## half-Heusler YPdSb in F-43m
r2SCAN+rVV10 results
theoretical density: 7.50 g/cm³
energy relative to the most stable decomposition products: -130 meV per atom
cohesive energy per atom: 5.10 eV per atom

## Sc-Ru-Sn compound ScRu4Sn3 in I4/mmm, tetragonal
DFT-r2SCAN results
total magnetic moment per atom: 0.00 μ_B/atom

## ZnAlSbTe in Pmn21, temperature: 300
DFT-r2SCAN results
lattice thermal conductivity along the c axis at room temperature (BTE, r2SCAN): 13.60 W/(m K)

## RuZnLaSrO6 in Pc, monoclinic
DFT-r2SCAN results
compression modulus: 156 GPa

## Sc4AsSe2 in Cmcm
DFT-r2SCAN results
volume per atom: 21.0 A^3/atom

## beta-FeB in Pnma
DFT-r2SCAN results
compression modulus: 238 GPa
experiment: bulk modulus 248 GPa (powder, X-ray diffraction in a diamond anvil cell to 24 GPa)

## As2TeSe2 in R-3m, rhombohedral
HSE06 with spin-orbit coupling results
difference between the direct and fundamental band gaps (HSE06+SOC): 0.00 eV
decrease in the HSE06 bandgap on including SOC: 0.06 eV

## La-Bi compound La3Bi7 in Cmmm, orthorhombic
Meep, on r2SCAN results
contrast of the reticle's dense line/space pattern: 92.2 %
mask-induced best-focus difference between two pitches: 14.6 nm

## Mg2OS in Pmmn
Boltzmann equation in the hybrid HSE06 results
wave-like tunneling fraction of κ_L at room temperature from the Boltzmann transport equation with HSE06: 5.07 %
κ_L,max/κ_L,min at room temperature (HSE06, BTE): 1.89
lattice contribution to the thermal conductivity at room temperature, minimized over direction (Boltzmann equation, HSE06 hybrid functional): 5.87 W/(m K)
mean phonon Γ/ω (HSE06, 300 K): 1.9 %
HSE06 lattice thermal conductivity κ_lat at room temperature, averaged over x, y and z: 8.18 W/(m K)

## Mg3TeSe2 in Cmc21, orthorhombic
r2SCAN+rVV10 results
theoretical density: 3.51 g/cm³
energy relative to the most stable decomposition products: 20 meV per atom
cohesive energy per atom: 3.53 eV per atom

## GaSiO3 in P-31m, trigonal
DFT-HSE06 results
BTE-calculated κ_latt in the direction of easiest heat flow at room temperature (DFT-HSE06): 50.95 W/(m K)

## rubidium copper bromide Rb2CuBr5 in I4mm, tetragonal, (1 0 1) facet
r2SCAN+rVV10 results
remark: may be polar
surface formation energy: 0.19 J m-2

## ordered Hg0.2Cd0.8Se in R3m, rhombohedral
AMSET without the carriers' screening of phonons (r2SCAN's bands fitted to HSE06's, with spin-orbit coupling) results
AMSET-calculated hole mobility μ_h at 600 K: 10 cm² V⁻¹ s⁻¹
peak thermoelectric power factor (PF) for holes calculated with AMSET at 600 K: 4.5 μW/(cm K²)
AMSET thermopower at 600 K for 10¹⁹ cm⁻³ hole doping: 357 uV/K
ZT_max (p-type, T = 600 K, κ_ph assumed): 0.19
AMSET-calculated p-type mobility at 600 K along the axis with the second-highest mobility: 14 cm² V⁻¹ s⁻¹
Fröhlich scattering rate for holes in the pristine material at 600 K: 187.6 per ps

## lanthanum carbide LaC in P-1, triclinic
DFT-r2SCAN results
theoretical density: 4.96 g/cm³
energy relative to the most stable decomposition products: -10 meV per atom
cohesive energy per atom: 6.06 eV per atom
density of states at the Fermi level: 0.54 per eV per atom

## calcium lanthanum tantalum oxide Ca2LaTaO6 in Pc, monoclinic
r2SCANh results
calculated E_gap: 5.51 eV

## thallium yttrium copper sulfide TlY2CuS4 in Cmcm, orthorhombic
HSE06 with independent particles results
HSE06 high-frequency dielectric constant in the independent-particle approximation: 6.28
HSE06 absorption coefficient at 248 nm: 73.57 per μm

## zirconium niobium carbide ZrNb2C2 in R-3m, rhombohedral
phonons alone in r2SCAN, at 300 K results
mean free path of conduction electrons at room temperature with the r2SCAN meta-GGA: 12.9 nm

## Fe-Be compound FeBe5 in F-43m, cubic
DFT-r2SCAN results
total magnetic moment per atom: 0.00 μ_B/atom

## CaBeSe2 in Fdd2
DFT-r2SCAN results
volume per atom: 22.2 A^3/atom

## Nd-Zn compound Nd6Zn5 in I4/mmm, tetragonal
r2SCAN, for the best-conducting or the mean polarisation results
remark: above a zero of ε1 at 1.30 eV that is too damped to count
lowest plasmon energy ħω_p (highest-conductivity or averaged polarization): 12.07 eV

## LiSr4CuO4(CO3)2 in Amm2
r2SCAN+rVV10 results
volume per atom: 12.6 A^3/atom

## Mg-Cu compound MgCu2 in P63/mmc, hexagonal
DFT-r2SCAN results
volume per atom: 14.0 A^3/atom
experiment: MgCu2 (Fd-3m): volume 14.42 Å³/atom (diffraction)

## gold aluminum sulfide AuAlS2 in R-3m, rhombohedral
DFT-HSE06 results
total magnetic moment per atom: 0.00 μ_B/atom

## holmium platinum germanide Ho3Pt7Ge4 in C2/m, monoclinic
DFT-r2SCAN results
remark: 4f moments left out
total magnetic moment per atom: 0.00 μ_B/atom

## Al8SiO14 in Pmc21, orthorhombic
an independent-particle absorption spectrum (r2SCAN, shifted to HSE06's gap) results
calculated energy of the absorption threshold above the fundamental gap: 1.33 eV
optical birefringence at 589 nm: 0.005
refractive index n (λ = 589 nm): 1.61

## TlLaO3 in P21/m
G₀W₀@r2SCAN results
hole complexity factor (G0W0): 4.7
m_h* (G0W0, lightest direction): 1.62 m_e
G₀W₀ quasiparticle hole mass in the direction of largest mass: 14.83 m_e
assured p-type complexity factor calculated with G0W0: 3.9
assured DOS mass m_d* for holes from G₀W₀: 4.79 m_e

## VCdO3Cl in Pnma, orthorhombic
r2SCAN+rVV10 results
shear modulus: 24 GPa
Young's modulus E: 63 GPa

## AgSbTe2 in R-3m
DFT-r2SCAN results
spectral bandwidth of optical hyperbolicity: 0.00 eV
CIELAB chroma: 3
CIE L*: 90
a* (+ red, − green): -2
CIELAB yellow-blue coordinate b*: -2
minimum plasma energy over polarizations: 2.74 eV

## Al2Ge4O12 in P-1, triclinic
r2SCAN+rVV10 results
compression modulus: 54 GPa

## lanthanum gallium oxide La3GaO in Pm-3m, cubic
r2SCAN+rVV10 results
volume per atom: 24.8 A^3/atom

## SrHfB2O6 in R-3, rhombohedral
G₀W₀@r2SCAN, before the exciton results
calculated E_g (G0W0, no excitonic correction): 8.12 eV

## potassium phosphide K7P in C2/c, monoclinic
DFT-r2SCAN results
ΔH_f: -0.11 eV per atom